Simulation summary

Al4PAs2Sb (#160) | PBEsol+D3(BJ)-ATM+SOC | enthalpy of formation: -0.3 eV per atom
CsCl-type AlRu | RPBE | enthalpy of formation: -0.6 eV per atom [experiment: formation enthalpy = -109 kJ/mol (calorimetry)]
Al3SbAs2 (#156) | DFT-PBEsol | enthalpy of formation: -0.3 eV per atom
Be2Cd3S4Te (#119) | WC (remark: doubtful: it includes the strain energy of another functional's geometry) | enthalpy of formation: -0.6 eV per atom
β-Si3N4 | DFT-PBE | enthalpy of formation: -1.1 eV per atom [experiment: formation enthalpy = -828 kJ/mol (powder, 298.15 K, fluorine combustion calorimetry)]
Be12Zr (#139) | PET-OMAD-S (machine-learned potential) | enthalpy of formation: -0.2 eV per atom
La3Mg (#221) | DFT (LDA) | enthalpy of formation: 0.0 eV per atom
HfZrGe2O8 (Pmm2) | DFT-PBEsol | enthalpy of formation: -2.5 eV per atom
PdPt2Se3 (Cmc21) | DFT-PBE | enthalpy of formation: -0.1 eV per atom
Hf3Ta3C4Ge2 (#156) | DFT (LDA) | enthalpy of formation: 0.0 eV per atom
Li2PbMgP2O8 (P-3) | SevenNet-0 (machine-learned potential) | enthalpy of formation: -2.3 eV per atom
NbTi2Al6 (#21) | MACE-MPA-0 (machine-learned potential) | enthalpy of formation: -0.2 eV per atom
AlB3N4 (#12) | DFT (LDA) (remark: doubtful: it includes the strain energy of another functional's geometry) | enthalpy of formation: -1.2 eV per atom
YAgSeTe (#160) | PET-OMat-S+D3(BJ) (machine-learned potential) | enthalpy of formation: -1.0 eV per atom
HfTiO4 (#115) | LAK (remark: doubtful: it includes the strain energy of another functional's geometry) | enthalpy of formation: -3.6 eV per atom [experiment: HfTiO4 (orthorhombic alpha-PbO2 type, disordered, Pbcn): formation enthalpy = -2034 kJ/mol, or -3.513 eV/atom (powder, 298 K, oxide-melt solution calorimetry with tabulated oxide enthalpies)]
Pd3Ge (#221) | PET-OMat-S (machine-learned potential) | enthalpy of formation: -0.4 eV per atom
PdNi6AuIn4 (#25) | SevenNet-0 (machine-learned potential) | enthalpy of formation: -0.1 eV per atom
Al8P2As3Sb3 (#156) | DFT-PBE | enthalpy of formation: -0.3 eV per atom
MgGeN2 (#160) | PET-MAD-S 1.6 (machine-learned potential) | enthalpy of formation: -0.5 eV per atom
Zr3Ag4Ge2 (#189) | PET-OMat-S (machine-learned potential) | enthalpy of formation: -0.3 eV per atom
Al5InSb4As2 (#8) | PET-OMat-S (machine-learned potential) | enthalpy of formation: -0.2 eV per atom
IrRuNi2Si4 (#6) | SevenNet-0 (machine-learned potential) | enthalpy of formation: -0.6 eV per atom
CdHgS2 (P3m1) | rSCAN | enthalpy of formation: -0.5 eV per atom
Chevrel-phase Mo6PbS8 | MS2 (remark: doubtful: it includes the strain energy of another functional's geometry) | enthalpy of formation: -0.7 eV per atom
Zr2W2C3 (#160) | DFT (LDA) (remark: doubtful: it includes the strain energy of another functional's geometry) | enthalpy of formation: -0.5 eV per atom
Ga6NP5 (#21) | DFT-PBE | enthalpy of formation: -0.3 eV per atom
Li2BiNbO6 (#148) | DFT-PBEsol | enthalpy of formation: -2.0 eV per atom
ZrVTi2Si4 (#47) | PET-OMat-S (machine-learned potential) | enthalpy of formation: -0.4 eV per atom
Sr2Cu2SiGe (#25) | PET-OMat-S (machine-learned potential) | enthalpy of formation: -0.4 eV per atom
Mg5ZnO6 (#8) | DFT (LDA) (remark: doubtful: it includes the strain energy of another functional's geometry) | enthalpy of formation: -2.8 eV per atom
SrZrO3 (Imma) | MS2 (remark: doubtful: it includes the strain energy of another functional's geometry) | enthalpy of formation: -3.5 eV per atom [experiment: SrZrO3 (Pnma): formation enthalpy = -1767.3 kJ/mol (298 K)]
CrNbHfN3 (#156) | DFT (r2SCAN) (remark: not the ground state; doubtful: it includes the strain energy of another functional's geometry) | enthalpy of formation: -1.2 eV per atom